Simulation summary

Ag2 Cu2 Pd5 Sn3 in Imm2 (uniaxial strain ∥ [001]: -1.2%) was studied in HSE06, where its DOS near EF (about ±0.4 eV) equals 0.298 states/eV per atom.
Sn2 V1 in Fddd was studied in BLYP, where its DOS near EF (about ±0.4 eV) equals 0.715 states/eV per atom.
Within r2SCAN+rVV10, Mo3 Se2 Sn1 Te6 in P3m1 is found to have a DOS near EF (about ±0.4 eV) of 0.237 states/eV per atom.
rhombohedral perovskite lanthanum aluminate (biaxial ε∥ = +1%, (10-10) plane) was studied in GGA-PBEsol, where its volume equals 10.9 Å³ per atom. In experiments on unstrained LaAlO3 (R-3c), the volume is 10.85 Å³/atom (diffraction).
Within HSE06+D3, H1 S2 V1 in R3m (uniaxial strain ∥ [1-100]: +2%) is found to have a computed energy band gap of 1.66 eV.
Co2Pd2Fe in I4mm was studied in GGA-PBEsol, where its density ρ equals 10.37 g/cm3, its ⟨dNN⟩ equals 2.501 Å, its a-axis lattice constant equals 2.637 Å, its c equals 17.79 Å and its average Fe-site bond length (12 nearest neighbors) equals 2.580 Å.
Within r²SCAN, Ag12 Bi1 P1 Sn2 in I4/mmm is found to have a volume of 18.8 Å³ per atom.
Within GGA-PBEsol, platinum(II) sulfide in P42/m (applied [100]–[001] shear of +1.5%) (remark: doubtful: the gap is so narrow that the bands may be inverted) is found to have a hole eff. mass (directional harmonic avg.) of 0.621 mₑ.
chlorine azide in Cmc21 (at a pressure of 2 GPa) was studied in r²SCAN, where its computed energy band gap equals 2.53 eV.
Within r²SCAN, bismuth tungstate in Aea2 (biaxial ε∥ = -2%, (100) plane) is found to have a computed energy band gap of 2.31 eV.
Within r²SCAN, Cd1 Li2 Mg1 in F-43m is found to have a volume of 19.3 Å³ per atom.
Within r²SCAN, Ga1 In1 Mg1 O4 in R3m (biaxial ε∥ = +1.6%, (0001) plane) is found to have an E_strain of 5.105 meV/atom and an avg. in-plane stress (+ = tension) of 4.455 GPa.
Within optB88-vdW, MgHg2ZnTe4 in Pmm2 (-1% uniaxial strain along [001]) is found to have a volume of 34.3 Å³ per atom.
A-type Lu2O3 in P-3m1 was studied in HSE06, where its computed direct band gap equals 5.597 eV. When Lu2O3 (Ia-3) is measured, the band gap is 5.5 eV (optical edge).
Within r²SCAN, Li4 Sc3 Si4 in Immm is found to have a density ρ of 2.568 g/cm3, a ⟨dNN⟩ of 2.558 Å, an a-axis lattice constant of 4.103 Å, a cell length b of 6.388 Å, a c of 13.57 Å and an average Li-site bond length (5 nearest neighbors) of 2.473 Å.
Within PBE0, Al1 Ba2 P1 Si1 in P21/m is found to have a computed energy band gap of 1.36 eV.
Within LDA, Cd1 Hg3 Te4 in R3m is found to have a volume of 34.2 Å³ per atom.
Ba1 Ni4 O7 in P63/m was studied in SevenNet-0 (machine-learned potential), where its volume equals 12.6 Å³ per atom.
Within GW (G0W0@r2SCAN), hexagonal InGaO3 in P63/mmc (applied [11-20]–[0001] shear of +1.12%) is found to have a computed direct band gap of 3.576 eV. As measured, unstrained InGaO3 (β-Ga2O3 type, C2/m) has a band gap of 3.3 eV (approximate).
IrGa2O6 in Pnnm (+1% uniaxial strain along [100]) was studied in MACE-MPA-0 (machine-learned potential), where its E_strain equals 0.132 meV/atom and its longitudinal stress in uniaxial tension (+) or compression (−) equals 0.391 GPa.
Be2 P3 Sb1 Si2 in C2 was studied in GGA-PBEsol, where its θD from the mean sound velocity equals 537.6 K and its hole eff. mass (directional harmonic avg.) equals 0.260 mₑ.
Within HSE06+D3(BJ), VBr3 in C2/m (spins alternating (001) planes) is found to have a net magnetization of 0.00 Bohr magnetons per atom.
lithium disulfide in P63/mmc (+4.5% biaxial (0001) strain at constant perpendicular cell length) was studied in LDA (remark: doubtful), where its hole eff. mass (directional harmonic avg.) equals 0.880 mₑ.
Within HSE06, Ga1 Mn6 Sn1 in P4/mmm (remark: not the ground state) is found to have a DOS near EF (about ±0.2 eV) of 0.478 states/eV per atom, a degree of spin polarisation around EF of -42.29 % and a largest single-site spin moment (m_max) of 4.455 Bohr magnetons.